DFT results

At the r2SCAN level, cubic ZnNi3 in Pm-3m, no. 221 shows a highest magnetic moment on any atom of 0.54 Bohr magnetons, a volume magnetization μ0M of 0.39 T, a magnitude of the spin polarisation P at the Fermi energy of 57 % and an energy advantage of parallel spin alignment over the best alternative arrangement of 48 meV per magnetic atom.

According to r2SCAN, cubic nickel sulfarsenide in P2_13, no. 198 has a highest magnetic moment on any atom of 0.36 Bohr magnetons, a volume magnetization μ0M of 0.10 T, a magnitude of the spin polarisation P at the Fermi energy of 27 % and an energy advantage of parallel spin alignment over the best alternative arrangement of 0.8 meV per magnetic atom.

In the lab, Fe2BaS3 (Cmcm) shows an ordered moment of 1.043 μB (single crystal, for Fe, 4 K, single-crystal neutron diffraction). According to r²SCAN+rVV10, orthorhombic Fe2BaS3 in Cmcm, no. 63 has a highest magnetic moment on any atom of 3.08 Bohr magnetons, a volume magnetization μ0M of 0.00 T and an energy advantage of parallel spin alignment over the best alternative arrangement of -210 meV per magnetic atom.

According to r²SCAN+U, KFeBO4 in P21/c has a highest magnetic moment on any atom of 3.74 Bohr magnetons, a volume magnetization μ0M of 0.00 T and an energy advantage of parallel spin alignment over the best alternative arrangement of -31 meV per magnetic atom.

In experiments on MnS (α, Fm-3m), the ordered moment is 5 μB (for Mn, low temperature, neutron diffraction). At the PBE level, MnS in P4/nmm shows a highest magnetic moment on any atom of 3.37 Bohr magnetons, a volume magnetization μ0M of 0.00 T and an energy advantage of parallel spin alignment over the best alternative arrangement of -308 meV per magnetic atom.

According to r²SCAN+U, rhombohedral NiMg4O5 in R-3m, no. 166 (remark: the magnetic order is undecided) has a highest magnetic moment on any atom of 1.69 Bohr magnetons, a volume magnetization μ0M of 0.25 T and an energy advantage of parallel spin alignment over the best alternative arrangement of 0.0 meV per magnetic atom.

At the r²SCAN+U level, KBaCrF6 in P63mc (remark: the magnetic order is undecided) shows a highest magnetic moment on any atom of 2.39 Bohr magnetons, a volume magnetization μ0M of 0.27 T and an energy advantage of parallel spin alignment over the best alternative arrangement of 0.0 meV per magnetic atom.

According to PBE, AgRhO3 in Im-3 has a highest magnetic moment on any atom of 0.24 Bohr magnetons, a volume magnetization μ0M of 0.10 T, a magnitude of the spin polarisation P at the Fermi energy of 75 % and an energy advantage of parallel spin alignment over the best alternative arrangement of 5 meV per magnetic atom.